First-principles data

| Formula | Symmetry | System | Theory | Remark | Result | measured |
|---|---|---|---|---|---|---|
| CuS2O7 | P-1 | at 3 GPa | LDA+U | - | net magnetic moment 0.00 μB/atom | - |
| Mg4Ta2Pd3Ir3 | P4/mmm | - | r2SCAN+rVV10 | - | density of states within about 0.4 eV of the Fermi level 0.507 states/eV per atom | - |
| LaZrNO2 | Imma | - | MACE-MPA-0+D3(BJ) (machine-learned potential) | - | energy relative to the Pmma structure -115.1 meV/atom | - |
| TiAlO3 | R-3 | biaxially strained by +0.5% in the (0001) plane | DFT-HSE06 | - | net magnetic moment 0.20 μB/atom | - |
| Mn2SeTe | P3m1 | - | MACE-MPA-0 (machine-learned potential) | not the ground state | formation energy -0.27 eV/atom | - |
| Mg4Bi2O | I4/mmm | - | DFT-HSE06 | - | computed smallest direct gap 1.089 eV | - |
| Te4As3PO2 | Cm | - | r2SCAN+D3(BJ) | - | mean electron effective mass 0.22 m_e | - |
| Al4InP2Sb3 | Imm2 | -0.75% uniaxial strain along [001] | vdW-DF2 | - | mean electron effective mass 0.06 m_e | - |
| Pt | R-3m | +2% biaxial strain in the (0001) plane, other dimensions held | DFT-HSE06 | - | computed band gap 0.00 eV | unstrained Pt (Fm-3m): band gap = 0 eV (a metal, no gap) |
| Sn3S3Se2Te | P3m1 | -0.8% biaxial strain in the (0001) plane | rev-vdW-DF2 | - | energy relative to the unstrained cell 1.333 meV/atom; mean in-plane stress, positive in tension -0.927 GPa | - |
| CsCl-type VRu | - | at 8 GPa | DFT (LDA) | - | density of states within about 0.2 eV of the Fermi level 1.584 states/eV per atom; mean Fermi velocity 3.167 10⁵ m/s | - |
| Ag4NiIn3 | P2/m | +3% biaxial strain in the (100) plane | DFT-PBEsol | - | volume 18.4 Å³/atom | - |
| RaPtCl6 | R-3m | - | DFT-r2SCAN | doubtful | hole mass (harmonic mean over directions) 2.797 m_e | - |
| ScCuZnAl | F-43m | - | MACE-MPA-0 (machine-learned potential) | - | volume 15.5 Å³/atom | - |
| C4H9NO4Se | Pc | at 3 GPa | HSE06+D3 | - | longest distance from O to its first shell of neighbours 1.269 Å; change in volume -12.32 % | - |
| Sc2S2Te | Immm | - | GLLB-SC | - | computed band gap 1.85 eV | - |